DFT results

PET-OMat-S (machine-learned potential) run on YNbC2 in R-3m finished: shear modulus (Hill average) = 138.1 GPa, Young's modulus (Hill average) = 335.2 GPa, elastic constant C11 = 373.3 GPa, elastic constant C12 = 101.3 GPa, elastic constant C13 = 112.9 GPa, elastic constant C33 = 356.0 GPa
PET-OMAD-S (machine-learned potential) run on wurtzite CdSe finished: shear modulus (Hill average) = 14.21 GPa, Young's modulus (Hill average) = 39.02 GPa, elastic constant C11 = 70.70 GPa, elastic constant C12 = 44.68 GPa, elastic constant C13 = 37.22 GPa, elastic constant C33 = 82.03 GPa; vs observed: shear modulus 15.29 GPa (polycrystal, 295 K, from pulse-echo speeds of sound), Young's modulus 42 GPa, C11 74.1 GPa (hexagonal, single crystal, constant electric field), C12 46.09 GPa (single crystal, 300 K), C13 39.26 GPa (wurtzite, single crystal, 298 K, adiabatic), C33 83.6 GPa (single crystal, 298 K)
SevenNet-0 (machine-learned potential) run on Co in Fm-3m finished: shear modulus (Hill average) = 56.43 GPa, Young's modulus (Hill average) = 146.8 GPa, elastic constant C11 = 168.5 GPa, elastic constant C12 = 99.44 GPa, elastic constant C44 = 78.41 GPa, Poisson's ratio (Hill average) = 0.300; vs observed: Young's modulus 199.7 GPa (β (fcc), 298 K), C11 225 GPa (298 K), C12 160 GPa (298 K), C44 92 GPa (298 K), Poisson's ratio 0.337 (β (fcc), 298 K); Co (P63/mmc): shear modulus 76.532 GPa
PBE+D3(BJ) run on In7P5As2 in R3m finished: volume = 26.6 Å³/atom
LDA run on LaCuTi2O6 in P4/mmm (remark: without LO-TO splitting) finished: top optical phonon = 818 cm-1
PBE0 run on SnO2 in P3121, under biaxial strain of +1% in the (10-10) plane (remark: doubtful: the k-points may have missed a band edge, or a crossing of bands) finished: computed band gap = 4.16 eV; vs observed: unstrained SnO2 (P42/mnm): band gap 3.5 eV (approximate)
MS2 run on TiSn2S3Se3, freestanding sheet (remark: doubtful) finished: ionization energy = 6.32 eV
SevenNet-l3i5 (machine-learned potential) run on AgAl3 in Cmmm finished: volume = 16.8 Å³/atom